Calculated properties

Formula	Space group	Case	Functional	Volume [Å³/atom]	measured
Al$_{3}$P$_{2}$As	I$\bar{4}$m2	-	HSE06	21	-
BaPdGe3	I4mm	-3% uniaxial strain along [110]	SevenNet-l3i5 (machine-learned potential)	22	-
Te$_{2}$Se	R3m	at 1.5 GPa	LDA	28	-
HgSO4	Pmn21	-	PBEsol	13	volume 12.59 Å³/atom (diffraction)
Ti$_{2}$TaAl$_{3}$	Cmmm	-	PBEsol	16	-
Ca$_{4}$BiTeSBr	I$\bar{4}$m2	-	MS1	30	-
LaAlWO$_{6}$	P312	-	PET-MAD-S 1.6 (machine-learned potential)	13	-
LaAgMgIn$_{4}$	P4/mmm	-	r²SCAN+rVV10	25	-
Al$_{2}$B$_{5}$N$_{6}$P	R3m	-	HSE12s	8	-
MgZnO2	I41/amd	at 5 GPa	rigid-ion Morse (force field)	9	-
L10 InMg	-	-	TPSS	23	volume 23.03 Å³/atom (diffraction)
Mg$_{2}$NF	I4$_{1}$/amd	at 5 GPa	r²SCAN	10	Mg2NF (I41/amd) at ambient pressure: volume 11.00 Å³/atom (diffraction)
NaBC	P$\bar{6}$m2	-	mBEEF	9	-
TiPtS$_{4}$	P$\bar{3}$m1	-	HSE06+D3(BJ)	18	-
TiF$_{4}$ (titanium tetrafluoride)	Fdd2	-	r²SCAN	13	-
Y4PNS2	P2/m	-	BEEF-vdW	20	-
AuCu$_{3}$Zn$_{4}$	P4/mmm	-	PBEsol	13	-
ZrTa$_{2}$Rh$_{9}$	P$\bar{3}$m1	+2% uniaxial strain along [11-20]	HSE06	15	-
PdPbF$_{6}$	R$\bar{3}$	-	r²SCAN+rVV10	15	-
In$_{3}$GaSe$_{4}$	R3m	-	MACE-MPA-0+D3(BJ) (machine-learned potential)	29	-
Ba2ScAuO4	P4/mmm	-	PBEsol	17	-
Cs$_{3}$Au$_{3}$P$_{2}$	R$\bar{3}$m	+1.5% uniaxial strain along [11-20]	SCAN+rVV10	32	-
CdGeAs$_{2}$ (cadmium germanium arsenide)	C2	-	PET-MAD-S 1.6 (machine-learned potential)	25	-
BaZnGa$_{2}$Al	I$\bar{4}$m2	-1% uniaxial strain along [001]	r²SCAN+SOC	22	-
wurtzite magnesium telluride	-	at 4 GPa	mBEEF	31	MgTe (P63mc) at ambient pressure: volume 33.00 Å³/atom (diffraction)
wurtzite beryllium sulfide	-	-0.75% biaxial strain in the (11-20) plane	r²SCAN	14	-
BaCuNiGa	R3m	-	LDA	20	-
SrCu$_{2}$O$_{3}$	Cmmm	-	HSE06	13	-
NbWRuC$_{3}$	Amm2	-	HISS	10	-
NaYO$_{2}$ (sodium yttrium oxide)	P6$_{3}$/mmc	-	BEEF-vdW	14	NaYO2 (C2/c): volume 13.62 Å³/atom (diffraction)
CaB$_{2}$ZrS$_{3}$O$_{3}$	P1	-	WC	15	-
delafossite silver aluminate	R$\bar{3}$m	+1.5% biaxial strain in the (10-10) plane	r²SCAN	11	unstrained AgAlO2 (P63/mmc): volume 11.09 Å³/atom (diffraction)